First-principles data

According to MACE-MPA-0+D3(BJ) (machine-learned potential), HfSn2S6 [C2/m] (remark: without LO-TO splitting) has a highest optical phonon frequency at Γ of 336 1/cm.

At the PET-MAD-S 1.6 (machine-learned potential) level, KAlSiO4 [I-4] (-1% biaxial strain in the (001) plane) shows an E_strain of 1.033 meV atom⁻¹ and an average in-plane stress (tensile positive) of -1.081 GPa.

At the r2SCAN level, Pb6CdSTe6 [R3m] shows a calculated minimum direct band gap of 0.941 eV.

According to MS2, tetragonal Li5PSe [P4/mmm] has an atomic volume of 15.0 Å³/atom.

At the r2SCAN level, orthorhombic VSi2C3 [Cmc2_1] (ordered Cmc21 structure with 44% unlike-atom pairs) shows a density of states within about 0.4 eV of the Fermi energy of 0.292 states/eV per atom, a spin polarisation in the vicinity of the Fermi level of 90.04 % and a maximum atom-resolved spin moment of 1.030 Bohr magnetons.

At the rMS-RPBEl level, hexagonal UReB3 [P6_3/mmc] shows an atomic volume of 11.2 Å³/atom. In experiments on UReB3 (P63/mmc), the volume is 11.40 Å³/atom (diffraction).

According to rev-vdW-DF2, AgH4WNSe4 [I-4] has an atomic volume of 18.2 Å³/atom.

At the HSE06 level, orthorhombic Sb2Ga3As5 [Imm2] shows a formation energy from the elements of -0.22 eV/atom.

According to WC, monoclinic MgZnSiO4 [Cm] has a direction-averaged hole mass m_h (harmonic mean) of 1.789 mₑ.

According to PBEsol, orthorhombic SrCdCu4O6 [Pmm2] has an atomic volume of 12.4 Å³/atom.

According to sX-LDA, tetragonal Cs2NiBrCl5 [I4mm] (remark: doubtful: the cell may not be fully relaxed) has a direction-averaged hole mass m_h (harmonic mean) of 1.917 mₑ.

According to r2SCAN, cubic Mg6SnSiNF [F-43m] has a cell parameter a of 8.688 Å, a density of 3.298 g/cm³, a mean NN distance of 2.302 Å, a minimum first-shell coordination distance d_min of Mg of 2.088 Å and a distance from magnesium to the furthest atom in its first coordination sphere of 2.256 Å.

According to HSE06, tetragonal K2CdTiO4 [I-4] (remark: doubtful: it relaxed to a cell whose proportions differ from the given one's by over 8%) has an effective mass of electrons of 0.65 mₑ.

At the HSEsol level, orthorhombic TiNiCu4Al2 [Pmmm] (under biaxial strain of +1% in the (010) plane) shows a calculated band gap of 0.00 eV.

At the PBEsol level, tetragonal B7NSb6 [I-4m2] shows a density of states within about 0.4 eV of the Fermi energy of 0.088 states/eV per atom.

According to r2SCAN+D3(BJ), monoclinic Ti2Ta2Se7Te [Pm] (lattice parameters set to Hf2Ta2Se7Te values) has a density of states within about 0.4 eV of the Fermi energy of 0.477 states/eV per atom.

According to r2SCAN, monoclinic IrRhSi2 [P2_1/m] (under biaxial strain of +0.5% in the (010) plane) has an atomic volume of 13.9 Å³/atom.

At the WC level, Rb2SnCl6 [Fm-3m] (on the lattice of K2SnCl6) shows an effective mass of electrons of 0.40 mₑ.

According to PBE0, hexagonal helium (He) [P6_3/mmc] (pressurized to 1.5 GPa) has a calculated band gap of 21.47 eV.

At the PBEsol level, rhombohedral HgCd3S4 [R3m] shows an atomic volume of 25.0 Å³/atom.

At the SevenNet-0 (machine-learned potential) level, bilayer nickelate La326 (under biaxial strain of +2.4% in the (001) plane) shows an atomic volume of 14.5 Å³/atom. Experimentally, unstrained La3Ni2O6 (I4/mmm) has a volume of 13.83 Å³/atom (298 K, diffraction).

According to PBEsol+SOC, orthorhombic Co3Pd [Pmmn] has a magnetization M of 1.39 μB/atom.

According to GLLB-SC, monoclinic Si4H8N2S2 [C2/c] (under biaxial strain of -3% in the (100) plane) (remark: doubtful) has a direction-averaged hole mass m_h (harmonic mean) of 4.077 mₑ.

At the HSE06 level, alpha-tantalum hemicarbide shows an atomic volume of 13.7 Å³/atom. Experiment gives Ta2C (P-3m1) a volume of 13.77 Å³/atom (293 K, diffraction).

According to r2SCAN-L, trigonal SnPt2SSe5 [P3m1] (remark: doubtful: it includes the strain energy of another functional's geometry) has a formation energy from the elements of -0.38 eV/atom.

According to LC-ωPBE, tetragonal Cu2GaAlS4 [I-4] has a calculated band gap of 7.60 eV.

According to r2SCAN, monoclinic Pd8Sn3Pb [Pm] (uniaxial [100] strain of -1%) has a density of states within about 0.4 eV of the Fermi energy of 0.353 states/eV per atom.

According to r2SCAN, monoclinic sodium octafluorotantalate (Na3TaF8) [C2/c] (pressurized to 2 GPa) has a cell parameter a of 11.32 Å, a b of 5.250 Å, a c of 10.88 Å, a density of 4.772 g/cm³, a mean NN distance of 2.059 Å and a minimum first-shell coordination distance d_min of Ta of 1.985 Å. In the lab, Na3TaF8 (C2/c) shows a = 11.52, b = 5.38, c = 11.21 Å (X-ray diffraction, on the paper's own axes).

At the r2SCAN+D3(BJ) level, C18H10Cl2O2S2 [P-1] (-1.2% uniaxial strain along [100]) shows a distance from hydrogen to the furthest atom in its first coordination sphere of 1.091 Å.

According to PBEsol, delafossite ScCuO2 [R-3m] (under biaxial strain of +4.5% in the (11-20) plane) has an E_strain of 49.35 meV atom⁻¹ and an average in-plane stress (tensile positive) of 13.45 GPa.

According to r2SCAN-L, orthorhombic strontium indate (SrIn2O4) [Ama2] (under biaxial strain of +1.5% in the (001) plane) has a direction-averaged hole mass m_h (harmonic mean) of 1.310 mₑ.

At the HSE06 level, monoclinic gallium vanadate (GaVO4) [P2/c] (lattice parameters set to GaTaO4 values) shows a strong-absorption edge at α = 10 × 10⁴ cm⁻¹ of 3.121 eV, a R at 589 nm of 21.94 %, a refractive index n (λ = 589 nm) of 2.762, an extinction coefficient at 589 nm of 0.000, a refractive index n (λ = 193 nm) of 1.991 and an extinction coefficient at 193 nm of 1.270.